Simulation summary

With HSE06@PBE, we obtain for SnSi5C6 (Cm, monoclinic) (-2% (001) biaxial strain) a calculated band gap Eg of 2.18 eV.
With DFT (LDA), we obtain for MgSnO2 (P4mm, tetragonal) a calculated band gap Eg of 1.62 eV.
Calculations on wurtzite InN with MACE-MPA-0 (machine-learned potential) yield a GH of 52.08 GPa, an E_Hill of 135.4 GPa, a single-crystal elastic constant C11 of 189.4 GPa, a single-crystal elastic constant C12 of 87.87 GPa, a single-crystal elastic constant C13 of 69.49 GPa and a single-crystal elastic constant C33 of 183.2 GPa. In experiments on it, the C12 is 104 GPa (298 K). In experiments on InN (P63mc), the C11 is 225 GPa (film, grazing-incidence inelastic x-ray scattering), the C13 is 108 GPa (film, grazing-incidence inelastic x-ray scattering) and the C33 is 265 GPa (film, grazing-incidence inelastic x-ray scattering).
With MACE-MPA-0 (machine-learned potential), we obtain for NaLaTi2O6 (Fm-3m, cubic) a volume of 11.9 Å³ per atom.
With SevenNet-l3i5 (machine-learned potential), we obtain for YSc4GaN6 (C2) an E_f of -1.54 eV/atom.
With DFT-PBE, we obtain for tetragonal zircon BiVO4 (I41/amd) (+2.4% biaxial strain in the (001) plane, other dimensions held) a ⟨dNN⟩ of 1.865 Å, a minimum first-shell coordination distance d_min of Bi of 2.496 Å and a distance from Bi to its farthest first-shell neighbor of 2.522 Å.
Calculations on TlAlPAs (P3m1, trigonal) with DFT-PBEsol yield a volume of 24.8 Å³ per atom.
Calculations on layered α-LiAlO2 (+1.2% (0001) biaxial strain) with DFT-PBEsol yield a volume of 8.2 Å³ per atom. As measured, unstrained LiAlO2 (P41212) has a volume of 10.43 Å³/atom (345 K, diffraction).
With optB88-vdW, we obtain for Hf3ZrO8 (Pmm2) (+3% uniaxial strain along [010]) a calculated band gap Eg of 4.38 eV.
With PBE+D3(BJ), we obtain for MoReS3Se (P3m1, trigonal) (+3% (0001) biaxial strain) a volume of 18.1 Å³ per atom.
Calculations on tetradymite-type Sb2SeTe2 (R-3m, rhombohedral) with PBE+D3(BJ) yield a volume of 29.7 Å³ per atom. Experimentally, it has a volume of 30.32 Å³/atom (302 K, diffraction).
Calculations on SnSi2O6 (C222, orthorhombic) with DFT-PBE (remark: doubtful) yield a hole eff. mass (directional harmonic avg.) of 1.876 m_0.
Calculations on HfTi2TaSi8 (Pm) (at 6 GPa) with DFT-PBEsol yield a calculated band gap Eg of 0.00 eV.
With MACE-MPA-0 (machine-learned potential), we obtain for ScNbO2 (R-3m, rhombohedral) a lowest zone-center optical phonon frequency (negative if imaginary) of 156.9 cm^-1.
Calculations on Se (P3_121, trigonal) (uniaxial strain ε = -1% along [11-20]) with r²SCAN+D3(BJ) (remark: doubtful: it relaxed to a cell whose proportions differ from the given one's by over 8%) yield a hole eff. mass (directional harmonic avg.) of 0.367 m_0, an energy relative to the unstrained structure of 0.172 meV per atom and an axial stress under uniaxial loading (tensile positive) of -0.120 GPa. In the lab, unstrained Se (trigonal, P3121) shows a hole mass of 1.4 m_e (density-of-states).
Calculations on AgCuO (P4_322, tetragonal) with DFT-PBEsol yield an E_f of -0.26 eV/atom.